DFT results

formula & space group & system & experimental value & method & calculated VBM–CBM gap [eV] \\
\hline
LuC$_{8}$ & #191 & - & - & DFT (r2SCAN) & 0.00 \\
Ba$_{4}$FeO$_{5}$ & #71 & - & - & r2SCAN+U & 1.02 \\
ZrPdAuSi$_{2}$ & #119 & - & - & DFT (PBE) & 0.00 \\
Cs$_{2}$Rb$_{3}$Li$_{2}$F$_{7}$ & #139 & - & - & DD-r2SCANH with spin-orbit coupling & 10.45 \\
YBC$_{2}$N$_{2}$ & #166 & - & - & r2SCAN+rVV10 & 0.00 \\
CdPtF$_{6}$ & #148 & - & - & DFT (PBE) & 2.08 \\
VRu$_{3}$ & #194 & - & - & DFT (r2SCAN) & 0.00 \\
rock-salt CaTe & Fm-3m & - & optical gap = 4.1 eV & HSEsol & 2.18 \\
TlSc2F7 & Cmmm & - & - & hybrid DFT (HSE06) & 6.15 \\
CaFeO$_{2}$ & #123 & - & - & r2SCAN+U & 1.23 \\
Ag$_{2}$Ba$_{2}$Se$_{3}$ & #166 & - & - & DFT (PBE) & 1.11 \\
Li$_{5}$BC$_{2}$ & #12 & - & - & DFT (r2SCAN) & 0.17 \\
tetragonal silver gallium disulfide & - & - & band gap = 2.7 eV (chalcopyrite, 298 K) & hybrid DFT (HSE06) & 2.29 \\
H$_{4}$POBr & #1 & - & - & HSE06+D3 & 4.56 \\
KBaLu(BO$_{3}$)$_{2}$ & #160 & - & - & hybrid DFT (HSE06) & 5.93 \\
K$_{2}$MgFeH$_{6}$ & #225 & treated as non-magnetic & - & DFT (r2SCAN) & 1.02 \\
Cs$_{2}$AuInCl$_{6}$ & #139 & - & - & r2SCAN+rVV10 & 1.36 \\
TaRuP & #216 & - & - & DFT (r2SCAN) & 0.77 \\
ZrNb2H4 & I41/a & - & - & DFT (r2SCAN) & 0.00 \\
beta-disilver telluride & - & - & band gap = 0.03 eV (p-type sample, from transport analysis assuming acoustic phonon scattering (r = 0)) & r2SCAN+rVV10 & 0.28 \\
Hf3Ta2O11 & Pnna & - & - & hybrid DFT (HSE06) & 4.85 \\
Pb$_{7}$S$_{2}$Br$_{10}$ & #6 & - & Pb7S2Br10 (Th7S13 type, P63/m): optical gap = 2.0 eV (approximate value, reflection spectra) & hybrid DFT (HSE06) & 2.67 \\
B14Se2S3 & Cm & - & - & hybrid DFT (HSE06) & 3.27 \\
CeCoIn5 & P4/mmm & - & band gap = 0 eV (a metal, no gap) & DFT (PBE) & 0.00 \\
hexagonal trisodium bismuthide & #194 & - & Na3Bi (6-layer polytype, P63/mmc): band gap = 0.07 eV (film, 4 layers, 4.5 K, scanning tunnelling spectroscopy) & hybrid DFT (HSE06) & 0.22 \\
dipotassium monoxide & #62 & - & - & hybrid DFT (HSE06) & 3.67 \\
Cs$_{3}$BaMg$_{2}$Bi$_{3}$ & #59 & - & - & hybrid DFT (HSE06) & 1.06 \\
Mn$_{5}$O$_{8}$ & #12 & - & - & r2SCAN+U & 1.28 \\
NaAlGeSe$_{4}$ & #82 & - & - & hybrid DFT (HSE06) & 2.92 \\
NaAuTe & #63 & - & - & hybrid DFT (HSE06) & 2.26 \\
KAuTe4 & P2/c & - & - & hybrid DFT (HSE06) & 0.82 \\
Rb$_{2}$Li$_{2}$PtSe$_{3}$ & #71 & - & - & hybrid DFT (HSE06) & 1.93 \\